Relaxed structures from a DFT study of B on La's site in La2O3 (P-3m1)

They can include metastable forms and reference structures, such as a clean host or a free molecule. Learned potentials proposed many of the starting structures, and made any amorphous part.

A periodic cell (BLa23O36), relaxed in r2SCAN with forces of up to 0.17 eV/Å left:
60
Lattice="7.8705 0 -6.1266 -3.9353 6.8161 -6.1266 3.9353 6.8161 6.1266" pbc="T T T"
O 5.904 5.903 -8.48
O 1.919 5.691 -8.248
La 3.968 4.583 -7.661
La 1.836 7.964 -7.697
La 5.873 8.047 -7.639
O 3.838 9.054 -7.369
O 5.787 3.688 -6.364
O 6.13 10.253 -6.18
O 7.905 6.663 -6.058
O 4.092 6.521 -5.981
O -0.162 6.94 -6.042
La 5.919 5.576 -4.689
La -2.012 5.752 -4.708
La 3.995 9.002 -4.736
La 3.893 2.249 -4.587
La 2.009 5.614 -4.636
La 0.098 9.099 -4.65
La 7.888 9.126 -4.614
La 5.949 12.564 -4.603
O 3.994 11.285 -4.079
O 8.242 3.934 -3.96
O -0.057 4.586 -4.014
O 2.035 7.909 -4.038
O 5.941 7.914 -4.012
O -2.347 8.6 -4.008
O 7.899 11.384 -3.951
O 5.751 1.112 -3.885
O 3.954 4.496 -3.908
O 6.036 5.6 -2.254
O -0.011 2.319 -2.181
O 1.955 5.628 -2.173
O 9.766 5.75 -2.207
O 0.033 8.971 -2.246
O 3.961 9.03 -2.2
O 7.871 9.076 -2.17
O 2.033 12.459 -2.229
O 3.798 2.312 -2.092
La -0.11 4.584 -1.55
La 2.005 7.904 -1.565
La 5.958 7.912 -1.565
La 3.932 11.278 -1.58
La 1.864 1.076 -1.498
La 4.001 4.591 -1.536
La 9.868 8.009 -1.454
La -0.007 11.347 -1.533
La 7.947 4.531 -1.437
O 0.047 13.384 -0.179
O 3.911 6.764 -0.041
O 7.854 6.806 -0.033
O 1.974 10.236 -0.033
O 5.866 10.211 0.025
O 5.62 3.547 0.088
O 1.734 3.324 0.287
B 1.142 2.966 1.526
La 5.908 5.65 1.501
La 2.005 5.785 1.525
La 3.943 9.141 1.49
O 3.881 4.561 2.185
O 5.864 7.94 2.164
O 1.991 8.004 2.186

A periodic cell (BLa23O36, charge +2), relaxed in r2SCAN with forces of up to 0.24 eV/Å left:
60
Lattice="7.8705 0 -6.1266 -3.9353 6.8161 -6.1266 3.9353 6.8161 6.1266" pbc="T T T"
O 5.939 5.899 -8.546
O 4.079 9.004 -8.475
O 1.929 5.878 -8.329
La 3.948 4.621 -7.666
La 1.982 8.015 -7.48
La 5.902 7.882 -7.338
O 5.717 3.822 -6.338
O 2.071 3.514 -6.17
O 5.861 10.159 -6.168
O 3.949 6.899 -6.139
O 2.037 10.13 -6.052
O 7.787 6.649 -6.048
O 0.056 6.938 -6.032
O -3.159 7.512 -5.497
La -1.971 5.531 -4.754
La 4.008 2.394 -4.652
La 0.065 9.115 -4.657
La 1.956 5.677 -4.555
La 5.959 5.587 -4.535
La 3.966 9.097 -4.479
La 7.892 9.071 -4.542
La 5.964 12.685 -4.535
O 6.34 1.728 -3.96
O -0.012 4.483 -4.034
O 7.819 11.362 -3.981
O 7.625 3.888 -3.912
O 3.955 4.614 -3.897
O 5.915 7.916 -3.9
O 2.013 7.963 -3.883
O 4.034 11.412 -3.94
B 7.353 2.582 -3.543
O -0.138 8.94 -2.257
O 0.019 2.267 -2.207
O 4.03 2.257 -2.247
O 9.803 5.612 -2.23
O 7.911 9.085 -2.158
O 1.917 5.666 -2.133
O 2.022 12.522 -2.101
O 6.08 5.687 -2.029
O 3.954 9.094 -2.033
La 2.019 1.228 -1.505
La -0.107 4.538 -1.536
La 3.962 4.574 -1.487
La 1.943 7.91 -1.499
La 5.97 7.979 -1.476
La 9.874 7.954 -1.548
La 0.01 11.244 -1.546
La 3.995 11.403 -1.507
La 7.986 4.524 -1.341
O -0.086 13.41 -0.155
O 2.395 3.487 0.021
O 1.84 10.192 0.009
O 3.867 6.701 0.093
O 8.151 6.903 0.121
La 2.046 5.56 1.467
La 3.939 9.019 1.49
La 5.95 5.711 1.587
O 1.972 7.881 2.149
O 5.973 7.995 2.063
O 4.035 4.529 2.243

A periodic cell (BLa23O36, charge +4), relaxed in r2SCAN with forces of up to 0.40 eV/Å left:
60
Lattice="7.8705 0 -6.1266 -3.9353 6.8161 -6.1266 3.9353 6.8161 6.1266" pbc="T T T"
O 5.957 5.892 -8.513
O 4.137 9.052 -8.486
O 1.904 5.865 -8.346
La 3.932 4.634 -7.67
La 2.041 8.028 -7.543
La 5.917 7.865 -7.327
O 5.674 3.786 -6.324
O 2.068 3.549 -6.196
O 3.931 6.897 -6.174
O 7.76 13.482 -6.217
O 7.799 6.629 -6.051
O 5.877 10.267 -6.088
O -0.02 6.916 -5.986
O 2.018 10.077 -6.048
O -3.196 7.521 -5.538
La 4.055 2.379 -4.678
La -1.915 5.509 -4.706
La 1.964 5.663 -4.562
La 0.075 9.091 -4.645
La 7.884 9.075 -4.555
La 5.889 12.566 -4.554
La 5.971 5.587 -4.529
La 3.938 9.087 -4.478
O 6.396 1.822 -3.982
O -0.003 4.468 -3.99
O 7.845 11.386 -3.976
O 7.734 3.945 -3.945
O 3.958 4.604 -3.898
O 1.995 7.939 -3.868
O 5.905 7.908 -3.926
O 3.965 11.393 -3.911
B 7.423 2.645 -3.562
O 4.067 2.241 -2.282
O 0.018 2.246 -2.191
O 9.821 5.627 -2.214
O -0.13 8.946 -2.214
O 7.892 9.102 -2.181
O 1.93 5.649 -2.139
O 1.962 12.545 -2.076
O 6.066 5.677 -2.031
O 3.94 9.087 -2.026
La 2.074 1.261 -1.569
La 9.845 7.964 -1.567
La -0.078 4.522 -1.5
La 3.974 4.558 -1.486
La 1.939 7.89 -1.482
La 5.953 7.982 -1.489
La 0 11.235 -1.55
La 3.967 11.4 -1.49
La 7.989 4.552 -1.335
O 2.37 3.448 -0.054
O 1.87 10.21 0.046
O 3.877 6.698 0.098
O 8.161 6.881 0.092
La 2.006 5.549 1.495
La 3.931 9.004 1.499
La 5.904 5.713 1.587
O 5.991 8.002 2.047
O 1.957 7.871 2.138
O 4.003 4.509 2.234

A periodic cell (BLa23O36, charge -2), relaxed in r2SCAN with forces of up to 0.14 eV/Å left:
60
Lattice="7.8705 0 -6.1266 -3.9353 6.8161 -6.1266 3.9353 6.8161 6.1266" pbc="T T T"
O 3.872 9.199 -8.63
O 2 5.64 -8.341
O 5.901 5.638 -8.305
La 5.833 7.993 -7.88
La 1.921 7.933 -7.759
La 3.946 4.468 -7.679
O 0.102 6.737 -6.306
O 5.597 3.492 -6.245
O 3.875 6.947 -6.223
O 5.776 10.173 -6.215
O 7.912 6.586 -5.987
La -1.992 5.545 -4.674
La 5.899 5.604 -4.689
La 1.91 5.748 -4.655
La 7.909 8.944 -4.653
La 3.934 9.055 -4.68
La 3.933 2.296 -4.604
La -0.152 9.161 -4.591
La 5.975 12.507 -4.616
O -1.722 7.66 -4.078
O 5.678 1.006 -3.97
O 7.791 4.212 -3.953
O 0.027 4.498 -3.964
O 3.881 4.609 -4.003
O 5.898 7.895 -4.044
O 1.915 8.006 -4.012
O 7.868 11.22 -4.008
O 3.951 11.37 -4.025
B 8.539 3.175 -3.407
O 5.96 5.681 -2.284
O 7.888 9 -2.253
O 3.937 9.072 -2.263
O 1.93 5.732 -2.235
O 0.01 2.261 -2.087
O 3.902 2.297 -2.145
O 9.711 5.756 -2.107
O 0.023 9.005 -2.078
O 1.98 12.477 -2.115
La 5.9 7.94 -1.559
La 3.964 11.35 -1.551
La 0.03 4.533 -1.484
La 3.929 4.582 -1.537
La 2.016 7.958 -1.543
La -0.126 11.341 -1.525
La 1.956 1.11 -1.4
La 9.869 7.987 -1.405
La 7.796 4.675 -1.256
O 5.965 3.492 -0.076
O 2.212 3.643 -0.131
O 4.03 6.848 -0.07
O 5.861 10.151 -0.071
O -0.041 13.305 -0.127
O 7.73 6.833 -0.047
O 2.061 10.084 0.019
La 3.936 9.045 1.529
La 1.917 5.519 1.585
La 5.911 5.73 1.592
O 3.992 4.608 2.218
O 2.012 7.885 2.188
O 5.894 7.957 2.277

A periodic cell (BLa23O36, charge -4), relaxed in r2SCAN with forces of up to 0.22 eV/Å left:
60
Lattice="7.8705 0 -6.1266 -3.9353 6.8161 -6.1266 3.9353 6.8161 6.1266" pbc="T T T"
B 5.221 8.365 -10.021
O 1.982 5.591 -8.371
O 6.05 5.752 -8.297
La 4.008 4.56 -7.667
La 1.949 7.848 -7.73
La 5.849 8.026 -7.52
O 3.797 9.15 -7.219
O 5.643 3.513 -6.27
O 7.721 13.314 -6.3
O 0.16 6.609 -6.239
O 3.877 6.522 -6.112
O 6.184 10.269 -6.065
O -2.062 8.067 -5.051
La 1.937 5.698 -4.678
La 3.908 9.15 -4.746
La 3.921 2.275 -4.59
La -1.982 5.641 -4.597
La 5.827 5.627 -4.645
La 7.884 9.045 -4.624
La 0 9.329 -4.648
La 6.035 12.53 -4.641
O 1.949 8.036 -4.126
O 5.839 7.957 -4.095
O 3.962 11.388 -4.074
O 5.688 1.063 -3.918
O -0.013 4.51 -3.922
O 3.877 4.5 -3.924
O 7.751 4.702 -3.889
O 7.978 11.301 -3.939
O 1.92 5.791 -2.289
O 3.905 9.108 -2.258
O 5.833 5.753 -2.216
O 0.029 9.007 -2.239
O 7.837 9.048 -2.213
O 2.012 12.515 -2.155
O 0.014 2.28 -2.063
O 9.735 5.718 -2.108
O 3.904 2.264 -2.028
La 7.802 4.602 -1.585
La 1.961 7.975 -1.567
La 5.868 7.987 -1.554
La 3.952 11.358 -1.556
La 3.88 4.61 -1.507
La -0.056 11.359 -1.501
La 1.932 1.104 -1.4
La 0.054 4.555 -1.433
La 9.845 7.987 -1.411
O 2.105 3.898 -0.121
O 7.738 6.893 -0.066
O 0.108 6.855 0.019
O 3.972 6.966 -0.043
O 1.989 10.184 0.016
O 5.811 10.189 -0.022
O 5.6 3.743 0.154
La 5.907 5.747 1.508
La 3.924 9.086 1.538
La 1.859 5.644 1.583
O 5.884 8.011 2.231
O 3.924 4.698 2.264
O 2.006 7.97 2.263

A periodic cell (BLa23O36, charge -4, atomic moments summing to 1 μB), relaxed in r2SCAN with forces of up to 0.19 eV/Å left:
60
Lattice="7.8705 0 -6.1266 -3.9353 6.8161 -6.1266 3.9353 6.8161 6.1266" pbc="T T T"
B 5.341 8.307 -10.038
O 1.976 5.612 -8.337
O 5.979 5.691 -8.214
La 1.941 7.871 -7.692
La 3.974 4.527 -7.637
La 5.933 7.979 -7.533
O 3.844 9.13 -7.246
O 7.625 13.329 -6.314
O 5.559 3.428 -6.205
O 0.116 6.641 -6.187
O 3.868 6.519 -6.072
O 6.179 10.296 -6.036
O -2.277 8.2 -5.206
La 3.938 9.135 -4.774
La 1.94 5.712 -4.664
La 3.954 2.27 -4.581
La 5.818 5.612 -4.643
La -1.931 5.701 -4.55
La 7.89 9.083 -4.624
La -0.004 9.25 -4.635
La 6.008 12.525 -4.631
O 5.863 7.942 -4.091
O 1.963 8.048 -4.111
O 3.95 11.375 -4.06
O 5.72 1.064 -3.865
O -0.015 4.53 -3.896
O 3.874 4.5 -3.902
O 7.766 4.684 -3.92
O 7.992 11.347 -3.931
O 1.923 5.804 -2.29
O 3.932 9.105 -2.264
O 5.848 5.742 -2.212
O 9.738 5.691 -2.162
O 7.822 9.044 -2.232
O 0.054 9.097 -2.2
O 2.002 12.515 -2.168
O 0.005 2.295 -2.088
O 3.897 2.265 -2.028
La 7.812 4.592 -1.603
La 1.978 7.991 -1.564
La 5.873 7.98 -1.552
La 3.88 4.611 -1.492
La -0.047 11.386 -1.496
La 3.944 11.351 -1.543
La 1.924 1.117 -1.441
La 0.075 4.563 -1.428
La 9.845 7.97 -1.406
O 2.09 3.944 -0.144
O 3.947 6.948 -0.054
O 7.798 6.859 -0.066
O 0.11 6.88 -0.028
O 2.054 10.19 0.017
O 5.801 10.201 -0.034
O 5.62 3.685 0.138
La 5.899 5.714 1.5
La 3.922 9.102 1.531
La 1.874 5.674 1.558
O 3.912 4.652 2.237
O 2 7.982 2.246
O 5.881 7.989 2.184

A periodic cell (BLa23O36, charge -3, atomic moments summing to 0.5 μB), relaxed in r2SCAN with forces of up to 0.12 eV/Å left:
60
Lattice="7.8705 0 -6.1266 -3.9353 6.8161 -6.1266 3.9353 6.8161 6.1266" pbc="T T T"
B 5.161 8.386 -10.021
O 1.991 5.633 -8.357
O 6.017 5.806 -8.351
La 1.944 7.887 -7.721
La 4.006 4.561 -7.649
La 5.871 8.002 -7.446
O 3.826 9.148 -7.224
O 5.688 3.554 -6.286
O 7.754 13.288 -6.288
O 0.105 6.64 -6.203
O 3.926 6.534 -6.102
O 6.208 10.243 -6.063
O -2.153 8.112 -5.031
La 1.939 5.691 -4.682
La 3.917 9.138 -4.736
La 0.034 9.302 -4.69
La 3.938 2.263 -4.589
La -1.964 5.601 -4.637
La 5.845 5.608 -4.611
La 7.887 9.064 -4.587
La 6.023 12.534 -4.643
O 1.951 8.032 -4.124
O 5.847 7.954 -4.066
O 3.973 11.381 -4.076
O 5.738 1.086 -3.913
O -0.019 4.505 -3.93
O 3.874 4.494 -3.927
O 7.787 4.68 -3.871
O 7.971 11.326 -3.917
O 1.905 5.799 -2.297
O -0.039 8.994 -2.292
O 5.839 5.742 -2.184
O 7.842 9.05 -2.18
O 3.891 9.11 -2.243
O 2.015 12.511 -2.181
O 0.018 2.274 -2.079
O 9.762 5.702 -2.113
O 3.895 2.261 -2.041
La 7.812 4.613 -1.566
La 1.936 7.977 -1.581
La 3.966 11.368 -1.568
La 3.857 4.614 -1.514
La 5.861 7.987 -1.545
La -0.038 11.351 -1.508
La 1.928 1.101 -1.428
La 0.029 4.553 -1.44
La 9.852 7.98 -1.412
O 2.092 3.895 -0.128
O 0.062 6.87 0.001
O 7.78 6.874 -0.045
O 3.935 6.953 -0.042
O 1.971 10.221 0.028
O 5.811 10.206 -0.035
O 5.605 3.689 0.147
La 5.908 5.73 1.497
La 3.926 9.077 1.529
La 1.874 5.662 1.573
O 3.918 4.655 2.243
O 5.891 7.998 2.209
O 2.003 7.972 2.263

A periodic cell (BLa23O36, charge -1, atomic moments summing to 0.5 μB), relaxed in r2SCAN with forces of up to 0.18 eV/Å left:
60
Lattice="7.8705 0 -6.1266 -3.9353 6.8161 -6.1266 3.9353 6.8161 6.1266" pbc="T T T"
O 5.888 5.895 -8.452
O 1.919 5.717 -8.251
La 1.842 7.988 -7.691
La 3.94 4.566 -7.644
La 5.91 8.033 -7.603
O 3.866 9.033 -7.332
O 5.756 3.647 -6.367
O 6.168 10.286 -6.204
O 1.927 3.426 -6.089
O 7.895 6.647 -6.061
O -0.205 6.943 -6.074
O 4.061 6.508 -5.98
La 5.882 5.595 -4.669
La -2.008 5.747 -4.695
La 3.975 8.969 -4.697
La 0.072 9.116 -4.664
La 3.896 2.215 -4.62
La 2.054 5.608 -4.592
La 7.913 9.151 -4.636
La 5.955 12.57 -4.599
O 1.965 7.93 -4.069
O 5.986 7.959 -4.065
O 4 11.294 -4.093
O -0.055 4.59 -3.997
O -2.347 8.596 -3.967
O 5.768 1.116 -3.877
O 8.244 3.926 -3.93
O 3.97 4.411 -3.934
O 7.89 11.391 -3.929
O 6.131 5.557 -2.275
O 2.027 12.476 -2.26
O -0.029 2.305 -2.196
O 9.782 5.752 -2.225
O 0.055 8.973 -2.237
O 3.953 9.131 -2.176
O 7.855 9.06 -2.183
O 3.799 2.308 -2.091
O 1.904 5.553 -2.132
La 4.027 4.632 -1.576
La 2.061 7.85 -1.612
La 5.899 7.877 -1.624
La 3.934 11.334 -1.556
La 1.861 1.09 -1.51
La -0.139 4.564 -1.527
La 9.848 8.002 -1.475
La 0.009 11.353 -1.546
La 7.983 4.513 -1.408
O 0.056 13.377 -0.175
O 3.917 6.775 -0.025
O 7.882 6.79 -0.019
O 1.978 10.337 0.023
O 5.624 3.559 0.08
O 1.702 3.296 0.305
La 5.908 5.647 1.479
La 1.99 5.783 1.509
La 3.951 9.159 1.472
B 1.131 2.952 1.556
O 5.856 7.941 2.148
O 3.872 4.565 2.168
O 1.996 8.006 2.161

A periodic cell (BLa23O36, charge +1, atomic moments summing to 0.9 μB), relaxed in r2SCAN with forces of up to 0.16 eV/Å left:
60
Lattice="7.8705 0 -6.1266 -3.9353 6.8161 -6.1266 3.9353 6.8161 6.1266" pbc="T T T"
O 5.878 5.843 -8.481
O 4.09 9.007 -8.526
O 1.925 5.855 -8.361
La 3.909 4.578 -7.642
La 1.996 8 -7.541
La 5.919 7.889 -7.427
O 5.678 3.829 -6.293
O 7.571 13.255 -6.268
O 2.035 3.515 -6.152
O 0.204 6.79 -6.154
O 3.954 6.924 -6.151
O 2.068 10.121 -6.135
O 5.811 10.187 -6.139
O 7.758 6.668 -6.045
O -1.652 7.737 -5.132
La -2.058 5.506 -4.697
La 3.986 2.377 -4.641
La 5.918 5.593 -4.557
La 0.087 9.181 -4.632
La 5.949 12.585 -4.608
La 1.914 5.671 -4.548
La 7.885 9.022 -4.528
La 3.962 9.089 -4.512
O 6.343 1.755 -4.002
O -0.057 4.481 -3.988
O 7.619 3.91 -3.949
O 3.915 4.595 -3.901
O 5.899 7.913 -3.901
O 1.999 7.971 -3.903
O 7.791 11.28 -3.929
O 3.948 11.387 -3.931
B 7.351 2.604 -3.583
O 9.692 5.57 -2.318
O 0 2.248 -2.151
O 3.993 2.236 -2.217
O 1.883 5.702 -2.159
O -0.115 8.981 -2.235
O 6.036 5.688 -2.073
O 7.897 9.036 -2.125
O 3.948 9.104 -2.067
O 1.995 12.565 -2.092
La -0.112 4.521 -1.503
La 3.93 4.588 -1.498
La 1.949 7.947 -1.505
La 9.883 7.852 -1.506
La 5.934 7.967 -1.47
La -0.043 11.333 -1.525
La 3.971 11.413 -1.517
La 1.979 1.238 -1.404
La 7.917 4.512 -1.359
O 2.282 3.651 -0.078
O 3.877 6.762 0.025
O 1.856 10.166 0.022
O 8.071 6.855 0.114
La 1.978 5.559 1.443
La 3.915 9.034 1.507
La 5.938 5.761 1.597
O 5.952 8.023 2.071
O 4.005 4.595 2.21
O 1.979 7.874 2.155

A periodic cell (BLa23O36, charge +3, atomic moments summing to 0.9 μB), relaxed in r2SCAN with forces of up to 0.42 eV/Å left:
60
Lattice="7.8705 0 -6.1266 -3.9353 6.8161 -6.1266 3.9353 6.8161 6.1266" pbc="T T T"
O 5.959 5.888 -8.512
O 4.119 9.035 -8.467
O 1.886 5.877 -8.329
La 3.931 4.637 -7.666
La 2.036 8.027 -7.514
La 5.916 7.872 -7.321
O 5.676 3.771 -6.346
O 2.076 3.522 -6.182
O 3.934 6.896 -6.172
O 7.794 6.634 -6.053
O 2.028 10.109 -6.06
O 5.868 10.208 -6.123
O -0.065 6.931 -5.976
O -3.238 7.533 -5.5
La 4.053 2.386 -4.687
La -1.9 5.488 -4.692
La 0.07 9.101 -4.658
La 1.974 5.654 -4.552
La 7.872 9.089 -4.575
La 5.974 5.577 -4.535
La 3.941 9.081 -4.483
La 5.887 12.598 -4.528
O 6.408 1.762 -3.977
O 0.007 4.453 -3.99
O 7.825 11.404 -4.006
O 7.701 3.916 -3.928
O 3.967 4.607 -3.903
O 1.998 7.94 -3.885
O 5.904 7.911 -3.933
O 3.976 11.394 -3.912
B 7.406 2.618 -3.543
O 4.081 2.248 -2.278
O 0.03 2.231 -2.19
O 9.831 5.622 -2.212
O -0.135 8.957 -2.227
O 7.876 9.114 -2.205
O 1.93 5.652 -2.128
O 1.956 12.544 -2.064
O 6.093 5.688 -2.049
O 3.938 9.087 -2.039
La 2.093 1.264 -1.558
La 9.826 7.984 -1.596
La -0.082 4.509 -1.488
La 3.985 4.574 -1.488
La 1.939 7.887 -1.488
La 5.952 7.986 -1.491
La -0.001 11.226 -1.543
La 3.962 11.39 -1.48
La 7.996 4.55 -1.329
O 11.668 6.738 -0.119
O 2.399 3.448 -0.039
O 1.886 10.218 0.038
O 3.889 6.696 0.101
O 8.167 6.891 0.093
La 2.024 5.55 1.479
La 3.951 8.995 1.49
La 5.913 5.716 1.591
O 1.952 7.883 2.125
O 6.002 7.997 2.072
O 4.014 4.51 2.244

A periodic cell (BLa23O36), relaxed in r2SCAN with forces of up to 0.19 eV/Å left:
60
Lattice="7.8705 0 -6.1266 -3.9353 6.8161 -6.1266 3.9353 6.8161 6.1266" pbc="T T T"
O 5.912 5.836 -8.457
O 3.941 9.09 -8.388
O 1.912 5.735 -8.177
La 1.909 8.018 -7.728
La 3.959 4.573 -7.631
La 5.916 7.934 -7.49
O 5.765 3.745 -6.299
O 2.005 10.22 -6.158
O 5.863 10.15 -6.182
O 7.839 6.625 -6.062
O 4.07 6.837 -6.122
O -0.234 6.982 -5.982
La -2.053 5.743 -4.674
La -0.052 9.144 -4.651
La 3.933 2.283 -4.629
La 5.944 5.57 -4.63
La 1.916 5.687 -4.642
La 3.945 9.045 -4.599
La 5.934 12.575 -4.559
La 7.91 9.07 -4.546
O -0.068 4.555 -4.032
O 3.9 4.578 -4.006
O 5.939 7.917 -3.966
O 1.951 7.962 -4.011
O -2.398 8.548 -3.966
O 3.969 11.34 -3.962
O 5.777 1.111 -3.942
O 8.14 3.903 -3.94
O 7.853 11.335 -3.92
B 8.446 2.619 -3.525
O 1.909 5.706 -2.261
O -0.025 2.281 -2.162
O 3.904 2.28 -2.21
O 6.046 5.631 -2.249
O 9.77 5.665 -2.202
O -0.031 8.979 -2.183
O 3.924 9.05 -2.176
O 2.015 12.524 -2.158
O 7.908 9.054 -2.131
La 3.929 4.581 -1.556
La 1.959 7.922 -1.554
La 1.932 1.18 -1.473
La -0.058 4.543 -1.527
La 5.931 7.919 -1.53
La 9.885 7.91 -1.466
La -0.004 11.341 -1.497
La 3.92 11.311 -1.517
La 7.894 4.579 -1.331
O 2.315 3.637 -0.115
O -0.025 13.339 -0.119
O 3.949 6.762 -0.04
O 7.858 6.768 -0.019
O 1.921 10.229 -0.006
O 5.841 10.188 -0.028
La 2.004 5.579 1.482
La 3.922 9.09 1.497
La 5.922 5.702 1.566
O 3.979 4.559 2.229
O 1.981 7.904 2.161
O 5.888 7.973 2.163

A periodic cell (BLa23O36, charge -4), relaxed in r2SCAN with forces of up to 0.10 eV/Å left:
60
Lattice="7.8705 0 -6.1266 -3.9353 6.8161 -6.1266 3.9353 6.8161 6.1266" pbc="T T T"
O 1.844 5.716 -8.383
O 5.958 5.732 -8.219
La 3.91 4.578 -7.678
La 5.998 7.987 -7.709
La 2.039 7.951 -7.572
O 4.043 9.159 -7.275
O 5.58 3.545 -6.329
O 3.77 6.547 -6.119
O -0.046 6.714 -6.133
O 6.303 10.322 -6.037
La 3.984 9.104 -4.79
La 3.894 2.296 -4.664
La 5.831 5.511 -4.673
La 1.897 5.692 -4.658
La -0.033 9.191 -4.667
La 6.047 12.479 -4.69
La -1.991 5.812 -4.558
La 7.891 9.073 -4.648
B 6.506 1.448 -4.095
O 5.878 7.883 -4.147
O 1.984 8.014 -4.127
O 3.973 11.35 -4.137
O 3.81 4.495 -3.971
O 7.901 4.835 -3.97
O -0.043 4.523 -3.887
O -1.801 7.986 -3.899
O 7.966 11.325 -3.911
O 6.203 2.604 -3.553
O 1.93 5.732 -2.251
O 5.802 5.692 -2.285
O 0.086 9.132 -2.25
O 3.96 9.104 -2.304
O 2.044 12.502 -2.29
O 3.911 2.125 -2.174
O 7.821 9.034 -2.222
O -0.013 2.28 -2.078
O 9.819 5.739 -2.06
La 7.789 4.611 -1.654
La 3.89 4.474 -1.569
La 5.871 7.928 -1.6
La 2.001 7.979 -1.589
La 3.925 11.355 -1.597
La 1.928 1.093 -1.462
La 0.037 11.395 -1.521
La 0.038 4.542 -1.438
La 9.814 8.034 -1.379
O 2.152 3.625 -0.158
O 7.634 6.8 -0.137
O 0.136 6.917 -0.126
O 3.933 6.921 -0.059
O 2.066 10.139 -0.073
O 0.239 13.328 -0.137
O 5.668 3.618 -0.007
O 5.829 10.213 -0.04
La 5.909 5.701 1.428
La 1.971 5.733 1.512
La 3.916 9.117 1.521
O 3.906 4.629 2.184
O 2.01 7.981 2.222
O 5.857 7.981 2.184

A periodic cell (BLa23O36), relaxed in r2SCAN with forces of up to 0.19 eV/Å left:
60
Lattice="7.8705 0 -6.1266 -3.9353 6.8161 -6.1266 3.9353 6.8161 6.1266" pbc="T T T"
O 5.904 5.821 -8.464
O 3.948 9.066 -8.406
O 1.911 5.722 -8.188
La 1.908 8.006 -7.746
La 3.949 4.555 -7.644
La 5.919 7.917 -7.493
O 5.759 3.724 -6.309
O 5.862 10.146 -6.194
O 2.011 10.2 -6.177
O 7.83 6.613 -6.083
O 4.075 6.813 -6.118
O -0.225 6.971 -6.003
La 5.929 5.568 -4.652
La 1.911 5.673 -4.655
La -2.064 5.771 -4.678
La -0.058 9.128 -4.666
La 3.946 2.276 -4.65
La 3.942 9.038 -4.607
La 7.917 9.06 -4.558
La 5.926 12.556 -4.576
O -0.085 4.55 -4.056
O 5.785 1.097 -3.961
O 8.168 3.855 -3.975
O 3.895 4.566 -4.017
O 1.951 7.947 -4.02
O 5.942 7.912 -3.981
O -2.413 8.475 -3.992
O 3.959 11.327 -3.967
O 7.86 11.325 -3.935
B 8.45 2.574 -3.55
O 6.049 5.618 -2.271
O 1.903 5.686 -2.268
O -0.022 2.269 -2.184
O 3.909 2.267 -2.236
O 9.769 5.654 -2.229
O -0.043 8.96 -2.202
O 3.925 9.036 -2.186
O 2.008 12.52 -2.168
O 7.915 9.04 -2.143
La 3.93 4.567 -1.572
La 1.959 7.91 -1.566
La 1.943 1.178 -1.493
La -0.07 4.53 -1.549
La 5.934 7.911 -1.546
La 9.892 7.893 -1.481
La -0.003 11.325 -1.513
La 3.911 11.303 -1.525
La 7.899 4.559 -1.359
O 2.336 3.591 -0.123
O 3.961 6.744 -0.065
O -0.05 13.318 -0.129
O 7.864 6.748 -0.033
O 1.914 10.198 -0.043
O 5.841 10.18 -0.044
La 2.005 5.559 1.467
La 3.922 9.082 1.478
La 5.92 5.694 1.553
O 1.987 7.888 2.136
O 5.893 7.967 2.141
O 3.982 4.544 2.213

A periodic cell (BLa23O36, charge +2), relaxed in r2SCAN with forces of up to 0.19 eV/Å left:
60
Lattice="7.8705 0 -6.1266 -3.9353 6.8161 -6.1266 3.9353 6.8161 6.1266" pbc="T T T"
O 4.14 9.057 -8.591
O 5.806 5.887 -8.522
O 1.87 5.896 -8.327
La 3.856 4.591 -7.613
La 2.063 8.068 -7.615
La 5.909 7.917 -7.391
O 5.657 3.865 -6.291
O 0.185 6.891 -6.209
O 3.917 6.996 -6.182
O 7.619 13.237 -6.157
O 2.002 3.543 -6.148
O 7.731 6.693 -6.052
O 2.059 10.109 -6.107
O 5.78 10.18 -6.124
O -1.001 7.351 -5.46
La 3.992 2.407 -4.674
La -2.194 5.429 -4.704
La 0.164 9.254 -4.631
La 5.9 12.563 -4.594
La 5.921 5.597 -4.544
La 1.896 5.656 -4.511
La 7.869 8.982 -4.48
La 3.944 9.066 -4.494
O 6.367 1.849 -4.044
O 7.705 3.967 -4.017
O -0.116 4.506 -4.026
O 3.893 4.624 -3.913
O 1.996 7.929 -3.864
O 5.876 7.899 -3.864
O 7.697 11.232 -3.87
O 3.921 11.363 -3.901
B 7.4 2.672 -3.64
O 4.022 2.263 -2.281
O 9.715 5.579 -2.286
O -0.024 2.275 -2.156
O -0.123 8.999 -2.242
O 1.845 5.645 -2.116
O 6.031 5.654 -2.075
O 7.899 9.009 -2.064
O 1.995 12.593 -2.062
O 3.914 9.093 -2.025
La 1.998 1.3 -1.518
La -0.209 4.559 -1.537
La 3.922 4.593 -1.495
La 1.916 7.914 -1.483
La 9.886 7.85 -1.489
La -0.05 11.338 -1.515
La 3.943 11.38 -1.522
La 5.909 7.944 -1.449
La 7.931 4.536 -1.334
O 2.39 3.496 0.012
O 3.887 6.746 0.016
O 8.046 6.815 0.129
O 1.794 10.156 0.078
La 1.969 5.524 1.462
La 3.878 9.044 1.499
La 5.947 5.786 1.612
O 5.939 8.054 2.083
O 4.011 4.635 2.236
O 1.975 7.84 2.17
